C22H18N4O4 (P-1): theory against experiment

Volume: calculated: r²SCAN+rVV10 8.87 Å³/atom | expt.: 9.47 Å³/atom (296 K, diffraction)